First-principles data

Cs2LiInCl6 in Fm-3m, pressurized to 1 GPa | r²SCAN | static dielectric constant κ: 10
aluminium antimonide (AlSb) in P63/mmc, (0001)-plane biaxial strain: -2% | r²SCAN | softest optical mode frequency at q = 0 (negative if unstable): 105.7 cm-1
HfPbGe2O8 in C2/m | r2SCAN-L | average volume per atom: 11 Å³/atom
WMoN in P4/nmm | HSE | average volume per atom: 12 Å³/atom
Y2BiO2 in I4/mmm | GGA-PBEsol | softest optical mode frequency at q = 0 (negative if unstable): 61.97 cm-1
Ge3Se4O2 in P1, (010)-plane biaxial strain: +1.2% | LDA | calculated minimum direct energy gap: 1.309 eV
antiperovskite Mg3NAs in Pm-3m, at 2.5 GPa | LAK | calculated minimum direct energy gap: 2.102 eV
In3AlN3As in Cm | r²SCAN | formation energy from the elements: -0.3 eV/atom
Cd5SSe3Te in Imm2 | r²SCAN | softest optical mode frequency at q = 0 (negative if unstable): 30.20 cm-1 | average lattice thermal conductivity at room temperature: 4.275 W m-1 K-1 | directionally averaged lattice thermal conductivity at room temperature without isotope scattering: 4.332 W m-1 K-1
hexagonal zinc telluride in P63mc, pressurized to 1 GPa | TASK | calculated E_gap: 2.7 eV; vs expt.: ZnTe (P63mc): band gap 2.3 eV (nanostructure, micro-photoluminescence of single nanowires at room temperature)
B2 VRu in Pm-3m, +1.5% biaxial strain in the (110) plane | r²SCAN | average volume per atom: 14 Å³/atom; vs expt.: unstrained VRu (Pm-3m): volume 13.50 Å³/atom (diffraction)
NbZrCN in R3m | TM | near-Fermi-level density of states (DOS, window half-width ≈ 0.2 eV): 0.339 states/eV per atom | average Fermi velocity: 6.541 10⁵ m/s
ScPd2Sb in I4/mmm | r²SCAN (remark: doubtful) | orientationally averaged unscreened plasma frequency: 1.844 eV | ωp (basal plane): 1.768 eV
Hf2PtS6 in P-3m1, -2% [11-20] uniaxial strain | rVV10 | softest optical mode frequency at q = 0 (negative if unstable): 21.65 cm-1
K3LuTa2O8 in P-3m1 | LDA (remark: doubtful: it includes the strain energy of another functional's geometry) | formation energy from the elements: -2.9 eV/atom
AuSn in I4/mmm | HSEsol | near-Fermi-level density of states (DOS, window half-width ≈ 0.4 eV): 0.393 states/eV per atom